First-principles data

Within PBEsol, Ba2ZrTiO6 (Pmm2) (-1% biaxial strain in the (001) plane) is found to have a unit cell dimension a of 4.061 Å, a length of lattice vector b of 8.029 Å, a c lattice constant of 4.195 Å, a volumetric mass density of 6.188 g/cm³, an average distance from each atom to its closest neighbor of 2.129 Å and a shortest bond length from Ti to its first coordination sphere of 1.821 Å.

Within revPBE, PdCo (Pm-3m, no. 221) is found to have a density of states within about 0.2 eV of the Fermi energy of 1.683 states/eV per atom, a mean Fermi velocity ⟨vF⟩ of 2.321 10⁵ m/s, a degree of spin polarisation around EF of -88.82 % and a highest spin magnetic moment among all atomic sites of 2.053 μB. When PdCo (phase not stated) is measured, the ordered moment is 1.97 μB (for Co, neutron diffraction).

NbTaO5 (Cm, no. 8) (-2.25% biaxial strain parallel to (001), zero out-of-plane strain) was studied in r2SCAN, where its computed electronic band gap equals 3.5 eV.

Within PBE, eta-AuSn4 (Ccce) (remark: doubtful: it includes the strain energy of another functional's geometry) is found to have a formation enthalpy of -0.1 eV atom⁻¹. In the lab, AuSn4 (phase not stated) shows a formation enthalpy of -9.25 kcal/mol (298.15 K).

Within PBEsol, L10 NiFe is found to have a bulk modulus B0 of 205 GPa.

Cd2Mg5O7 (C2/m, no. 12) was studied in SevenNet-0 (machine-learned potential) (remark: without LO-TO splitting), where its highest-frequency Γ mode without LO–TO splitting equals 548 cm⁻¹.

Within LDA, GdB6 (gadolinium hexaboride) (Pm-3m, no. 221) is found to have a net spin moment of 1.0 μB/atom.

TiTaO4 (Cmmm, no. 65) was studied in r2SCAN, where its V/N equals 11 Å^3/atom.

Pb2AlGaMn2 (P4mm, no. 99) was studied in MACE-MPA-0 (machine-learned potential), where its formation enthalpy equals 0.1 eV atom⁻¹.

2H-SiGe was studied in revPBE, where its computed lowest direct band-gap energy E_dir equals 0.528 eV.

Within Stillinger-Weber (force field), Zn5S2Se2Te (R3m) (remark: without LO-TO splitting) is found to have a highest-frequency Γ mode without LO–TO splitting of 430 cm⁻¹.

Al3GaN4 (Pm, no. 6) (sheared by +1.2% between the [100] and [010] axes) was studied in r2SCAN, where its harmonic average of the effective mass of holes over crystal directions equals 0.914 m_e, its E(ε) − E(0) equals 0.557 meV atom⁻¹ and its shearing stress equals 1.369 GPa.

Within GFN1-xTB (tight binding), MoWS4 (P-6m2, no. 187) ((0001) biaxial strain, ε = +1%) (remark: doubtful: it relaxed to a cell whose proportions differ from the given one's by over 8%) is found to have a V/N of 18 Å^3/atom.

Fe (iron) (Fm-3m, no. 225) was studied in PBEsol (remark: doubtful), where its volumetric mass density equals 9.412 g/cm³, its average distance from each atom to its closest neighbor equals 2.406 Å, its unit cell dimension a equals 3.403 Å and its mean distance between the iron site and the 12 closest atoms equals 2.406 Å. When Fe (Fm-3m) is measured, a = 3.59 Å (γ, fcc). When Fe (bcc, Im-3m) is measured, the density is 7.874 g/cm³ (293 K).

YAlO3 (R-3c) was studied in PBEsol (remark: without LO-TO splitting), where its highest-frequency Γ mode without LO–TO splitting equals 763 cm⁻¹.

Cu3As (tricopper arsenide) (I-43d, no. 220) (under uniaxial strain of -1.5% in the [001] direction) was studied in LDA, where its V/N equals 13 Å^3/atom. In the lab, unstrained Cu3As (I-43d) shows a volume of 13.91 Å³/atom (diffraction).

RhCo4Ag (P-6) (+1.5% biaxial strain in the (10-10) plane) was studied in PBEsol, where its net spin moment equals 1.3 μB/atom.

hexagonal close-packed platinum was studied in PBEsol, where its density of states within about 0.2 eV of the Fermi energy equals 1.859 states/eV per atom and its mean Fermi velocity ⟨vF⟩ equals 3.808 10⁵ m/s.

Within MACE-MPA-0 (machine-learned potential), Sn2Pd3Co3 (R3m, no. 160) is found to have a C11 of 190.3 GPa, a C12 of 163.1 GPa, a C13 of 101.6 GPa, a C33 of 212.0 GPa and a C44 of 10.96 GPa.

LaB6 (lanthanum hexaboride) (Pm-3m, no. 221) ((001) biaxial strain, ε = -1.5%) was studied in PET-OMat-S (machine-learned potential), where its V/N equals 10 Å^3/atom. In the lab, unstrained LaB6 (Pm-3m) shows a volume of 10.26 Å³/atom (diffraction).

Within SevenNet-l3i5 (machine-learned potential), In2AsSb (P3m1, no. 156) is found to have a formation enthalpy of -0.2 eV atom⁻¹.

fluorite-type SnO2 (Fm-3m) was studied in WC, where its V/N equals 11 Å^3/atom. Measurements on SnO2 (P42/mnm) find a volume of 11.92 Å³/atom (diffraction).

Al2GaInO6 (Cm, no. 8) (-3% [100] uniaxial strain, lateral dimensions fixed) was studied in MACE-MPA-0 (machine-learned potential), where its E(ε) − E(0) equals 6.906 meV atom⁻¹ and its uniaxial tensile stress (negative in compression) equals -6.678 GPa.

L12 Pd3Pt (Pm-3m, no. 221) was studied in PET-OMat-S (machine-learned potential), where its bulk modulus B0 equals 181 GPa.